| formula | space group | case | experiment | functional | remark | result |
|---|---|---|---|---|---|---|
| Hf12ZrN7 | #148 | - | - | r²SCAN | - | total magnetic moment per atom 0.00 Bohr magnetons per atom |
| La2Mo3O12 | #15 | - | - | PBEsol ΔSCF, scaled to measurement | - | estimated energy of the first Ce³⁺ 4f–5d absorption band 3.27 eV |
| La2WN3 | #71 | - | - | r²SCAN | - | formation energy from the elements -1.30 eV per atom |
| LaGa2 | P6/mmm | - | - | GGA-PBEsol | - | shear modulus 57 GPa; modulus of elasticity 136 GPa |
| A15 Ta3Sb | - | (211) slab | - | r²SCAN | - | r2SCAN molecular adsorption energy of H2 -0.50 eV |
| Sc4HfN5 | Immm | interstitial Ne | - | r²SCAN | - | binding energy (BE) of one additional Ne atom -6.62 eV; change in cell volume induced by one extra neon atom 13.5 Å³; net cell magnetic moment change ΔM for one added Ne atom 0.00 μB |
| BaAg2SiS4 | #23 | - | BaAg2SiS4 (I-42m): band gap 2.32 eV (powder, diffuse reflectance); BaAg2SiS4 (I-42m): smallest direct gap 2.7 eV (powder, diffuse reflectance) | HSE | - | calculated minimum vertical gap between the valence and conduction bands 2.28 eV; bandgap calculated with spin–orbit coupling (SOC) 1.95 eV |
| Hf5Hg3 | #140 | (321) slab | - | r²SCAN | - | surface energy γ 1.68 J/m^2 |
| Li3UO4 | #139 | gap: HSE06, wavelength: 589, thickness: 500 | - | r2SCAN with independent particles and HSE06's gap, where absorption reaches 1 per μm | 0.60 eV above the gap | optical absorption edge taken at α = 1 μm⁻¹ 4.26 eV |
| ZrSiO4 | #141 | - | electronic permittivity 3.84 (zircon, at optical frequencies, approximate) | r²SCAN | - | r2SCAN-calculated ε_inf 3.88 |
| Tm2PdAs | P21/m | (001) surface, sites: 2 | - | RPA, on RPBE's structures | - | RPA adsorption energy of CO -1.64 eV |
| orthorhombic LaTiO3 | Pnma | - | - | r²SCAN | - | shear modulus 73 GPa; modulus of elasticity 191 GPa |
| NiGa5 | #140 | - | - | r²SCAN | - | shear modulus 52 GPa; modulus of elasticity 130 GPa |
| Er2NpO6 | P42/mnm | - | - | r2SCAN+U | 4f moments left out; the magnetic order is undecided | total magnetic moment per atom 0.00 Bohr magnetons per atom |
| cubic Laves phase HfCr2 | - | - | - | GGA-PBEsol | - | total magnetic moment per atom 0.00 Bohr magnetons per atom |
| AsPO4 | #62 | scheme: MBD-FI, parts: layers | - | HSE06+TS (on r2SCAN+D4's structures) | - | HSE06 exfoliation energy E_exf with TS dispersion correction 50.5 meV Å⁻² |
| FeVO4-II | - | - | - | r2SCAN+U | - | shear modulus 57 GPa; modulus of elasticity 143 GPa |
| Mn5Ga3 | #65 | - | - | r²SCAN | - | average energy of a set of vacancies 1.15 eV |
| LaMg2Ni9 | #166 | (11-26) slab | - | r²SCAN | - | surface energy γ 1.74 J/m^2 |
| PbS3 | #11 | - | - | r²SCAN | - | density 4.61 g/cm^3; energy above the lowest-energy combination of other phases 84 meV atom⁻¹; E_coh per atom 3.17 eV per atom |
| MgIn2GeN4 | Pc | (230) surface | - | r²SCAN | may be polar | surface energy γ 1.68 J/m^2 |
| InF3 | #12 | - | - | r²SCAN | - | r2SCAN-calculated ε_inf 2.16 |
| Ca8Y | I4/mmm | - | - | GGA-PBEsol | - | shear modulus 8 GPa; modulus of elasticity 22 GPa |
| Pb4(CO3)Br6·H2O | #11 | (012) slab | - | HSE06, as a correction to r2SCAN+rVV10 | - | IP (HSE06) 6.66 eV; EA (HSE06) 2.77 eV |